ScAuSi (space group P-6m2) by PBEsol => cell volume per atom 17.3 Å³ per atom; vs measured: volume = 17.42 Å³/atom (diffraction)
hexagonal diamond (carbon), (0001) surface, H-terminated 12.5 Å slab by HSE06@PBE => computed smallest direct gap 3.041 eV; vs measured: bulk C (Fd-3m): smallest direct gap = 7.3 eV (ultraviolet reflectance with Kramers-Kronig analysis)